{"formula": "Ga₃Al₂N₄P", "sg": "Cm", "case": "ε_biax = +2% in the (010) plane, all other strains zero", "xc": "HISS", "computed direct gap Eg,dir [eV]": 1.726, "energy relative to the unstrained structure [meV per atom]": 13.14, "average of the two in-plane principal stresses (tension taken as positive) [GPa]": 8.295}
{"formula": "MnO", "sg": "Cmc2₁", "case": "ε_biax = -3% in the (001) plane, all other strains zero", "xc": "HSE06", "mean nearest-neighbor separation [Å]": 2.006, "minimum distance from Mn to its nearest neighbors [Å]": 2.006, "longest Mn bond length in the first coordination shell [Å]": 2.009}
{"formula": "Rb₂Ca₂SbBi", "sg": "P4mm", "case": "uniaxial strain ε = -3% along [100]", "xc": "PBEsol", "remark": "without LO-TO splitting", "ω_max(Γ) [1/cm]": 199}
{"formula": "Ba₄SbP", "sg": "Cmcm", "xc": "r2SCAN+SOC", "remark": "doubtful", "electronic density of states near the Fermi level (within about 0.4 eV) [states/eV per atom]": 0.481}
{"formula": "Sc₅AgS₈", "sg": "F4̄3m", "xc": "r2SCAN", "mh* (harmonic average over directions) [m_e]": 0.886}
{"formula": "Ti₄Cr₄CN₃", "sg": "I4mm", "xc": "r2SCAN", "mass density [g cm⁻³]": 6.019, "mean nearest-neighbor separation [Å]": 1.991, "lattice parameter a [Å]": 4.215, "length of lattice vector c [Å]": 14.08, "average distance between N and its 6 nearest neighbours [Å]": 2.077, "average distance between C and its 6 nearest neighbours [Å]": 2.080}
{"formula": "In6NP5", "sg": "Pmm2", "xc": "PBEsol", "min. optical phonon freq. at Γ (imag. as negative) [1/cm]": 47.09}
{"formula": "HfCoZnIn", "sg": "Imm2", "xc": "HSE06", "volume [Å³/atom]": 15.9}
{"formula": "quartz (SiO₂)", "sg": "P3₂21", "case": "at a pressure of 12 GPa", "xc": "PBEsol", "remark": "without LO-TO splitting", "ω_max(Γ) [1/cm]": 1120, "experimental value": "SiO2 (P3221) at ambient pressure: highest zone-centre phonon 1157 cm⁻¹ (1.5 K, infrared reflectivity fit)"}
{"formula": "Ga₂S₂Te", "sg": "I4₁md", "xc": "MS1", "volume [Å³/atom]": 26.7}
{"formula": "TaNb3As2P2", "sg": "Cm", "case": "-2.4% biaxial strain in the (001) plane", "xc": "HSE03+SOC", "computed band gap [eV]": 0.00}
{"formula": "Nb3Au2", "sg": "I4/mmm", "xc": "PBEsol", "electronic density of states near the Fermi level (within about 0.2 eV) [states/eV per atom]": 0.677, "polarization-averaged intraband plasma energy [eV]": 4.392, "ωp (basal plane) [eV]": 4.711, "c-axis Drude plasma frequency [eV]": 3.671, "orientationally averaged ρλ figure of merit [10⁻¹⁶ Ω m²]": 11.75, "basal-plane ρλ [10⁻¹⁶ Ω m²]": 10.33}